According to r2SCAN, NaYbP2S6 [P-1] has a unit-cell edge length a of 6.935 Å, a unit-cell edge length b of 7.127 Å, a c of 9.165 Å, an α of 86.99 deg, a β angle of 87.95 deg and a γ of 88.47 deg.
According to HSE06, CeIr2 intermetallic [Fd-3m] has a unit-cell edge length a of 7.632 Å. Experiment gives it a = 7.571 Å (C15 Cu2Mg type).
At the vdW-DF2 level, zinc-blende GaSb [F-43m] shows a unit-cell edge length a of 6.424 Å. As measured, it has a = 6.096 Å (zincblende, 298 K).
At the BLYP level, Ba3MgSb2O9 [P63/mmc] shows a unit-cell edge length a of 5.989 Å and a c of 14.805 Å. In the lab, Ba3MgSb2O9 (P63/mmc) shows a = 5.844, c = 14.409 Å (diffraction).
According to PBE+D3, La2Hf2O7 pyrochlore has a unit-cell edge length a of 10.773 Å. In experiments on La2Hf2O7 (Fd-3m), a = 10.753 Å (pyrochlore, powder, calcined at 1200 °C, synchrotron XRD).
According to HSE06, Lu5Si3 (lutetium silicide) [P6_3/mcm] has a unit-cell edge length a of 8.232 Å and a c of 6.176 Å. In the lab, it shows a = 8.21, c = 6.14 Å (Mn5Si3 type).
According to r²SCAN0, WOF4 [P-1] has a unit-cell edge length a of 5.119 Å, a unit-cell edge length b of 8.660 Å, a c of 8.693 Å, an α of 111.97 deg, a β angle of 93.28 deg and a γ of 93.45 deg.
At the PBE+D3 level, inverse spinel Fe2TiO4 [Imma] (remark: D3 may have made this false) shows a unit-cell edge length a of 5.810 Å, a unit-cell edge length b of 5.993 Å and a c of 8.506 Å.
At the PBEsol level, Ba5(BO3)3F [Pnma] shows a unit-cell edge length a of 7.597 Å, a unit-cell edge length b of 14.698 Å and a c of 10.225 Å. Measurements on Ba5(BO3)3F (Pnma) find a = 7.608, b = 14.83, c = 10.287 Å (293 K, diffraction, on the paper's own axes).
At the AM05 level, CeB4 [P4/mbm] shows a unit-cell edge length a of 7.123 Å and a c of 4.037 Å. In the lab, CeB4 (P4/mbm) shows a = 7.205, c = 4.09 Å (UB4 type, X-ray diffraction).
At the BLYP level, FeGa3 intermetallic [P4_2/mnm] shows a unit-cell edge length a of 6.370 Å and a c of 6.761 Å. When FeGa3 (P42/mnm) is measured, a = 6.265, c = 6.559 Å (295 K, X-ray powder diffraction).
According to r²SCAN+D4, Pb4(BO3)2(SO4) [P2_1/c] has a unit-cell edge length a of 6.965 Å, a unit-cell edge length b of 15.837 Å, a c of 9.599 Å and a β angle of 110.51 deg.
According to RPBE, Cs2Ba3(P2O7)2 [P2_12_12_1] has a unit-cell edge length a of 9.180 Å, a unit-cell edge length b of 10.152 Å and a c of 19.339 Å. In the lab, it shows a = 9.017, b = 9.606, c = 18.689 Å (296 K, diffraction, on the paper's own axes).
At the BEEF-vdW level, LiV3O8 (lithium vanadium oxide) [P2_1/m] shows a unit-cell edge length a of 6.871 Å, a unit-cell edge length b of 3.576 Å, a c of 11.997 Å and a β angle of 104.86 deg.
According to vdW-DF2, Sc5Sn3 intermetallic [P6_3/mcm] has a unit-cell edge length a of 8.579 Å and a c of 6.218 Å. In experiments on it, a = 8.35, c = 6.055 Å (diffraction).
At the rVV10 level, Ba6SbB3S12 [P21/c] shows a unit-cell edge length a of 12.983 Å, a unit-cell edge length b of 21.236 Å, a c of 8.448 Å and a β angle of 101.67 deg.
According to revTPSS, ScSI [Pmmn] has a unit-cell edge length a of 3.901 Å, a unit-cell edge length b of 5.099 Å and a c of 11.040 Å.
According to r²SCANh, AlBr3 (aluminum bromide) [P2_1/c] has a unit-cell edge length a of 7.586 Å, a unit-cell edge length b of 7.218 Å, a c of 10.450 Å and a β angle of 97.00 deg.
At the PBEsol level, D-type Er2S3 shows a unit-cell edge length a of 9.989 Å, a unit-cell edge length b of 3.930 Å, a c of 17.263 Å and a β angle of 98.68 deg.
At the r²SCAN+D4 level, infinite-layer LaNiO2 shows a unit-cell edge length a of 3.947 Å and a c of 3.346 Å. Measurements on it find a = 3.958, c = 3.363 Å (infinite-layer tetragonal, 300 K, powder XRD).
According to rVV10, CeCu2Si2 (cerium copper silicide) [I4/mmm] has a unit-cell edge length a of 4.115 Å and a c of 9.857 Å. In experiments on CeCu2Si2 (I4/mmm), a = 4.1, c = 9.94 Å (ThCr2Si2 type).
At the revPBE level, RhSi (rhodium silicide) [P2_1/c] shows a unit-cell edge length a of 4.625 Å, a unit-cell edge length b of 4.611 Å, a c of 5.636 Å and a β angle of 115.18 deg. When RhSi (P21/c) is measured, a = 4.588, b = 4.568, c = 5.535 Å (on the paper's own axes).
According to SCAN, Bi2I4O13 [P2_12_12_1] has a unit-cell edge length a of 5.734 Å, a unit-cell edge length b of 12.355 Å and a c of 16.917 Å. When Bi2I4O13 (P212121) is measured, a = 5.683, b = 12.394, c = 16.849 Å (163 K, diffraction, on the paper's own axes).
According to MS2, type-II clathrate Na3Si17 has a unit-cell edge length a of 14.670 Å. When it is measured, a = 14.717 Å (single crystal, X-ray diffraction from).
At the r²SCAN+rVV10 level, SbF3 [Ama2] shows a unit-cell edge length a of 7.207 Å, a unit-cell edge length b of 7.296 Å and a c of 4.722 Å. In the lab, it shows a = 7.26, b = 7.46, c = 4.95 Å (single crystal, single-crystal diffraction, on the paper's own axes).
At the HSE06 level, orthorhombic Mo2C shows a unit-cell edge length a of 4.741 Å, a unit-cell edge length b of 5.986 Å and a c of 5.144 Å. As measured, it has a = 4.731 Å (powder XRD, on the paper's own axes).
According to BLYP, wurtz-stannite Cu2MgSiS4 has a unit-cell edge length a of 7.700 Å, a unit-cell edge length b of 6.606 Å and a c of 6.321 Å. In experiments on it, a = 7.563, b = 6.448, c = 6.179 Å (293 K, diffraction, on the paper's own axes).
At the r2SCAN level, Ni2Si [Pnma] shows a unit-cell edge length a of 4.935 Å, a unit-cell edge length b of 3.698 Å and a c of 7.006 Å. Experimentally, Ni2Si (Pnma) has a = 7.061, b = 4.992, c = 3.741 Å (orthorhombic Co2Si-type, 300 K, Pbnm setting, powder x-ray diffraction, on the paper's own axes).
At the revTPSS level, YAg2 intermetallic [I4/mmm] shows a unit-cell edge length a of 3.671 Å and a c of 9.212 Å. Experiment gives it a = 3.701, c = 9.201 Å (MoSi2 type).
At the PBE level, ScAu intermetallic [Pm-3m] shows a unit-cell edge length a of 3.405 Å. Experiment gives it a = 3.369 Å (experimental lattice constant quoted from earlier work).
According to r²SCAN+rVV10, PbTaSe2 (lead tantalum selenide) [P-6m2] has a unit-cell edge length a of 3.447 Å and a c of 9.361 Å. When PbTaSe2 (P-6m2) is measured, a = 3.44, c = 9.35 Å (diffraction).
At the LAK level, Lu5In3 intermetallic [P6_3/mcm] shows a unit-cell edge length a of 8.972 Å and a c of 6.441 Å.